{"formula": "SbTeY₂", "sg": "Imma", "xc": "r2SCAN meta-GGA", "mean density of states in a window of roughly ±0.4 eV centred on EF [states/eV per atom]": 0.384, "ΔE vs. R3̄m order [meV atom⁻¹]": 3.078}
{"formula": "Ba3Fe2PbO9", "sg": "P-3m1", "xc": "HSE06 hybrid DFT", "remark": "not the ground state", "mean density of states in a window of roughly ±0.4 eV centred on EF [states/eV per atom]": 0.080, "spin polarization near the Fermi level [%]": 95.48, "maximum site-projected spin moment [Bohr magnetons]": 3.693}
{"formula": "Hf₂Ni₁₂Si₇", "sg": "P3̄", "xc": "r²SCAN+rVV10", "mean density of states in a window of roughly ±0.4 eV centred on EF [states/eV per atom]": 0.467}
{"formula": "W2MoReSe8", "sg": "Imm2", "case": "+2% biaxial strain in the (010) plane", "xc": "r²SCAN+D3(BJ)", "mean density of states in a window of roughly ±0.4 eV centred on EF [states/eV per atom]": 0.248, "strain energy [meV atom⁻¹]": 8.537, "avg. in-plane stress (+ = tension) [GPa]": 3.206}
{"formula": "Co₈Ta", "sg": "I4/mmm", "case": "NSP calculation", "xc": "DFT (PBEsol)", "mean density of states in a window of roughly ±0.4 eV centred on EF [states/eV per atom]": 1.964, "energy relative to the ferromagnetically initialized state [meV per Co atom]": 85.42}
{"formula": "L10 PtFe", "sg": "P4/mmm", "case": "-0.8% biaxial strain in the (001) plane", "xc": "optB88-vdW", "remark": "not the ground state", "mean density of states in a window of roughly ±0.4 eV centred on EF [states/eV per atom]": 1.220, "maximum site-projected spin moment [Bohr magnetons]": 2.856, "experiment": "PtFe (P4/mmm): ordered moment 2.8 μB (for Fe, by neutron diffraction, on a bulk sample)"}
{"formula": "Ru₆Ti₅", "sg": "Immm", "xc": "r2SCAN meta-GGA", "mean density of states in a window of roughly ±0.4 eV centred on EF [states/eV per atom]": 0.656}
{"formula": "MnV₁₁", "sg": "Immm", "xc": "r²SCAN+rVV10", "mean density of states in a window of roughly ±0.4 eV centred on EF [states/eV per atom]": 1.379}
{"formula": "Os₃P₆Sb₂W", "sg": "Cm", "xc": "OFR2", "mean density of states in a window of roughly ±0.4 eV centred on EF [states/eV per atom]": 0.339}
{"formula": "CoPd₅", "sg": "P6̄2m", "case": "spiral order, spins rotating in 120° steps", "xc": "DFT (PBEsol)", "mean density of states in a window of roughly ±0.4 eV centred on EF [states/eV per atom]": 1.579, "maximum site-projected spin moment [Bohr magnetons]": 2.173, "total energy relative to the calculation initialised with parallel magnetic moments [meV per Co atom]": 91.96}
{"formula": "CGe₃Sn₈", "sg": "P3m1", "case": "+3% biaxial strain parallel to (0001), zero out-of-plane strain", "xc": "DFT (PBEsol)", "mean density of states in a window of roughly ±0.4 eV centred on EF [states/eV per atom]": 0.198, "strain energy [meV atom⁻¹]": 16.28, "avg. in-plane stress (+ = tension) [GPa]": 2.971}
{"formula": "AuSb₃Sn₂", "sg": "Cc", "xc": "r²SCAN+D3(BJ)", "mean density of states in a window of roughly ±0.4 eV centred on EF [states/eV per atom]": 0.160}
{"formula": "Mo₂Te₈TiW", "sg": "Imm2", "xc": "optPBE-vdW", "mean density of states in a window of roughly ±0.4 eV centred on EF [states/eV per atom]": 0.453}
{"formula": "HfSc₂Zn₆Zr₃", "sg": "I4mm", "xc": "SCAN+rVV10", "mean density of states in a window of roughly ±0.4 eV centred on EF [states/eV per atom]": 0.659}
{"formula": "B₂CZr", "sg": "R3̄m", "case": "keeping the UB₂C lattice", "xc": "PBEsol+SOC", "mean density of states in a window of roughly ±0.4 eV centred on EF [states/eV per atom]": 0.312}
{"formula": "Ba2SrY3Ag3Sn3", "sg": "Imm2", "case": "+2% biaxial strain in the (100) plane", "xc": "HSE06 hybrid DFT", "mean density of states in a window of roughly ±0.4 eV centred on EF [states/eV per atom]": 0.447, "strain energy [meV atom⁻¹]": 5.146, "avg. in-plane stress (+ = tension) [GPa]": 1.356}
{"formula": "Mo₃S₂Se₆V", "sg": "Pm", "case": "+2.4% (001) biaxial strain", "xc": "vdW-DF-C09", "mean density of states in a window of roughly ±0.4 eV centred on EF [states/eV per atom]": 0.332}
{"formula": "ordered SnS₁.₂₅Te₀.₇₅", "sg": "P3m1", "xc": "rev-vdW-DF2", "mean density of states in a window of roughly ±0.4 eV centred on EF [states/eV per atom]": 0.361}
{"formula": "Cd₅Se₃Te₄Zn₂", "sg": "Imm2", "case": "keeping the Pb₅Zn₂Se₃Te₄ lattice", "xc": "DFT (PBEsol)", "mean density of states in a window of roughly ±0.4 eV centred on EF [states/eV per atom]": 0.373}
{"formula": "AlC₂TiW₂", "sg": "P6₃/mmc", "xc": "SCAN+rVV10", "mean density of states in a window of roughly ±0.4 eV centred on EF [states/eV per atom]": 0.408}
{"formula": "BiIrSbZr₆", "sg": "P6̄2c", "xc": "DFT (PBEsol)", "mean density of states in a window of roughly ±0.4 eV centred on EF [states/eV per atom]": 0.812, "ΔE vs. P6̄ order [meV atom⁻¹]": 3.604}
{"formula": "CaIn₉Ir₂", "sg": "P6/mmm", "xc": "r2SCAN meta-GGA", "mean density of states in a window of roughly ±0.4 eV centred on EF [states/eV per atom]": 0.280}
{"formula": "TiIr", "sg": "Pmma", "xc": "vdW-DF3-opt2", "mean density of states in a window of roughly ±0.4 eV centred on EF [states/eV per atom]": 0.822}
{"formula": "HfNb₂Pd₁₅Si₃", "sg": "Cmmm", "case": "ε_[010] = -0.8%, uniaxial", "xc": "HSE06 hybrid DFT", "mean density of states in a window of roughly ±0.4 eV centred on EF [states/eV per atom]": 0.443}
{"formula": "Hf3PtS4Te4", "sg": "P2/m", "xc": "rev-vdW-DF2", "mean density of states in a window of roughly ±0.4 eV centred on EF [states/eV per atom]": 0.336}
{"formula": "W6Os7", "sg": "R-3m", "case": "on the lattice of W6Fe7", "xc": "DFT (PBEsol)", "mean density of states in a window of roughly ±0.4 eV centred on EF [states/eV per atom]": 0.644}
{"formula": "Al3Sb2As", "sg": "Cmcm", "case": "+2.4% uniaxial strain along [001]", "xc": "vdW-DF-cx", "mean density of states in a window of roughly ±0.4 eV centred on EF [states/eV per atom]": 0.361}
{"formula": "Ag₃Au₄In₃Sn₂", "sg": "R3m", "xc": "DFT-LDA", "mean density of states in a window of roughly ±0.4 eV centred on EF [states/eV per atom]": 0.343}
{"formula": "spinel Fe₂GeO₄", "case": "-3% biaxial strain parallel to (111), zero out-of-plane strain", "xc": "DFT (PBEsol)", "mean density of states in a window of roughly ±0.4 eV centred on EF [states/eV per atom]": 0.422, "spin polarization near the Fermi level [%]": -97.68, "maximum site-projected spin moment [Bohr magnetons]": 3.572, "strain energy [meV atom⁻¹]": 27.13, "avg. in-plane stress (+ = tension) [GPa]": -14.54, "experiment": "Fe2GeO4 (Fd-3m): ordered moment 3 μB (for Fe, give or take 0.1, in a non-coplanar order with six propagation vectors, by neutron diffraction, on a single crystal)"}
{"formula": "C₅Ge₂Si₇", "sg": "R3m", "case": "at 2 GPa", "xc": "HSE06 hybrid DFT", "mean density of states in a window of roughly ±0.4 eV centred on EF [states/eV per atom]": 0.145}
{"formula": "ordered V₃Te₀.₅Se₀.₅", "sg": "P3̄", "xc": "DFT (PBEsol)", "mean density of states in a window of roughly ±0.4 eV centred on EF [states/eV per atom]": 0.635, "ΔE vs. Pm3̄ order [meV atom⁻¹]": -11.44}
{"formula": "MoSe₂Te₁₀Ti₄W", "sg": "Cm", "case": "ε = -3% along [010], all other strain components zero", "xc": "r²SCAN+rVV10", "mean density of states in a window of roughly ±0.4 eV centred on EF [states/eV per atom]": 0.684, "strain energy [meV atom⁻¹]": 7.206, "uniaxial stress (+ tensile, − compressive) [GPa]": -3.071}